Within PBE+D3(BJ), HfS₈W₃ (space group P6̄m2, #187) ((0001) plane strained biaxially by -1%) is found to have a strain normal to the (0001) plane of 0.286 %.
cubic BiK₃ was studied in GW (G0W0 from PBE), where its calculated band gap equals 0.67 eV.
RhPtO4 (space group Pmmm) (+2.4% biaxial strain in the (001) plane, other dimensions held) was studied in PBE, where its density of states within about 0.4 eV of the Fermi level equals 0.644 states/eV per atom, its energy relative to the unstrained cell equals 20.80 meV/atom and its mean in-plane stress, positive in tension equals 12.19 GPa.
Within optB88-vdW, AgAl₄Mn (space group I4/mmm, #139) (remark: doubtful) is found to have a spin polarisation near the Fermi level of 44.37 %.
Experimentally, In (I4/mmm) has a C44 of 6.52 GPa (tetragonal, single crystal), a Poisson's ratio of 0.4498 (tetragonal), a longitudinal speed of sound of 2.56 km/s (polycrystal, 293 K), a transverse speed of sound of 710 m/s (A6 (tetragonal)) and a Debye temperature of 112 K (compiled low-temperature limit). Within PET-OMAD-S (machine-learned potential), face-centered tetragonal In (remark: doubtful) is found to have an elastic constant C44 of 13.24 GPa, a Poisson's ratio (Hill average) of 0.436, a longitudinal speed of sound in a polycrystal of 2.575 km/s, a transverse speed of sound in a polycrystal of 0.865 km/s and an elastic Debye temperature of 99.37 K.
Within PBE+U, CoF₈Tl₅ (space group R3̄m, #166) is found to have a largest spin moment on one atom of 3.220 μB.
Within PBEsol, Sc2GaN3 (space group P-3m1) is found to have a volume of 10.6 Å³ per atom.
Au₂InSb₂Sn (space group R3m, #160) (ε_[0001] = -0.75%, uniaxial) was studied in PBE, where its volume equals 26.3 Å³ per atom.
Experiment gives unstrained Ge2N2O (Cmc21) a volume of 13.68 Å³/atom (diffraction). Ge₂N₂O (space group Imm2, #44) (ε_[010] = -3%, uniaxial) was studied in PET-MAD-S 1.6 (machine-learned potential), where its volume equals 13.5 Å³ per atom.
Within r2SCAN, LuSi2 (space group P6/mmm) is found to have a density of states within about 0.2 eV of the Fermi level of 0.541 states/eV per atom and a mean Fermi velocity of 7.386 10⁵ m/s.
Within PBE+D3(BJ), PtTe₄Ti (space group P2/m, #10) (under an applied pressure of 4 GPa) is found to have a volume of 23.7 Å³ per atom.
Within r2SCAN, MoP₂ (space group P6₃/mmc, #194) is found to have a density of states within about 0.4 eV of the Fermi level of 0.716 states/eV per atom.